Calculations on PbGe2S3 in Immm with DFT (PBEsol) yield a computed band gap of 0.0 eV.

With HSE06@PBE, we obtain for Mg2SnSiN4 in I-4 (-2% (001) biaxial strain) a computed band gap of 3.5 eV.

Calculations on InGaS2 in Pmn21 with hybrid DFT (HSE06) yield a computed band gap of 2.2 eV.

Calculations on ordered SnS0.5Te0.5 in P4/mmm (at 2 GPa) with DFT (PBEsol) yield a computed band gap of 0.0 eV.

When LaZnPO (P4/nmm) is measured, the band gap is 1.5 eV (approximate). With DFT (r2SCAN), we obtain for LaZnPO in P4/nmm a computed band gap of 0.9 eV.

Measurements on Al1.5Ga0.5O3 (alloy, R-3c) find a band gap of 7.88 eV (film, XPS energy-loss onset). Calculations on ordered Al1.5Ga0.5O3 in R3 (+2% (0001) biaxial strain) with DFT (PBEsol) yield a computed band gap of 4.3 eV.

Experiment gives unstrained ZnTe (F-43m) a band gap of 2.26 eV (bulk). With DFT (LDA), we obtain for ZnTe in P6422 (+1.5% (0001) biaxial strain) a computed band gap of 0.3 eV.

Calculations on CdZrCSe in P3m1 (uniaxial strain ε = -1% along [0001]) with hybrid DFT (HSE06) yield a computed band gap of 1.6 eV.

With DFT (PBE), we obtain for BiAlO3 in R3 a computed band gap of 2.4 eV.

Calculations on Pt2IrAg in C2/m (cell parameters taken from Ru2IrAg) with DFT (LDA) yield a computed band gap of 0.0 eV.

With HSE06@PBE, we obtain for a freestanding sheet of PtSe2 (cell parameters taken from PtS2) a computed band gap of 1.5 eV.

Calculations on Rb2TlSbCl6 in Fm-3m with hybrid DFT (HSE06) yield a computed band gap of 1.8 eV.